With GFN1-xTB (tight binding), we obtain for wurtzite BP (under uniaxial strain of -1.5% in the [11-20] direction) a lowest optical phonon at the zone centre (negative if imaginary) of 191.3 cm⁻¹. Calculations on Mo<sub>3</sub>WS<sub>8</sub> [P-6m2] ((0001) plane strained biaxially by +2%) with PBE+D3(BJ) yield a hole mass (harmonic mean over directions) of 0.636 m_e, an energy relative to the unstrained cell of 11.53 meV/atom and a mean in-plane stress, positive in tension of 5.369 GPa. Calculations on TiW4 [C2/m] (-0.75% uniaxial strain along [010]) with DFT-PBE yield a longest distance from Ti to its first shell of neighbours of 2.783 Å and a mean transverse strain of 0.243 %. Experiment gives BrF3 (Cmc21) a volume of 16.07 Å³/atom (diffraction). With rev-vdW-DF2, we obtain for BrF3 [Cmc21] (remark: doubtful) a volume of 16 Å³ per atom.